Calculated properties

Calculations on AlZn3 in R-3m, no. 166 with HISS yield a volume of 15.5 Å³/atom. With r2SCAN, we obtain for Ba2HfZrO6 in Fm-3m, no. 225 ((001) plane strained biaxially by -1%) a volume of 14.4 Å³/atom. With r2SCAN+D3(BJ)-ATM, we obtain for Sr2MgB2O6 in C2/m, no. 12 a volume of 11.2 Å³/atom. Experiment gives it a volume of 11.35 Å³/atom (113 K, diffraction). With PET-OMAD-S (machine-learned potential), we obtain for TaNbN2 in P-62m, no. 189 a volume of 10.7 Å³/atom. Calculations on GaAl2N3 in P-3m1 (at 2 GPa) with PBEsol yield a volume of 8.6 Å³/atom. With PBEsol, we obtain for cubic Pb2ScNbO6 in Fm-3m, no. 225 a volume of 13.3 Å³/atom. With r2SCAN, we obtain for HgO in R3m, no. 160 a volume of 17.3 Å³/atom. In experiments on HgO (Imm2), the volume is 16.13 Å³/atom (diffraction). Calculations on SnSe2O6 in P2_1/c, no. 14 ((100) plane strained biaxially by -2.4%) with HSE06 yield a volume of 14.9 Å³/atom. With r2SCAN, we obtain for BaMg2Pb3S6 in C2/m, no. 12 a volume of 24.8 Å³/atom. Calculations on LaCuSnS3 in Ama2, no. 40 with PET-OMat-S (machine-learned potential) yield a volume of 24.5 Å³/atom. With MS2, we obtain for MoNiAl2 in P4/mmm, no. 123 a volume of 13.5 Å³/atom. With PBEsol, we obtain for Ga3BN4 in P63mc a volume of 9.8 Å³/atom. Calculations on Zr6Ag3Al2In in Cmmm, no. 65 with PET-MAD-S 1.6 (machine-learned potential) yield a volume of 19.9 Å³/atom. Calculations on SrMg3S4 in P4/mmm, no. 123 with vdW-DF yield a volume of 21.7 Å³/atom. Calculations on Li2BaTiO4 in I-42m, no. 121 (+0.75% uniaxial deformation along [001]) with rigid-ion Morse (force field) yield a volume of 13.4 Å³/atom. Calculations on KGaF3 in P-1 with PBEsol yield a volume of 17.5 Å³/atom.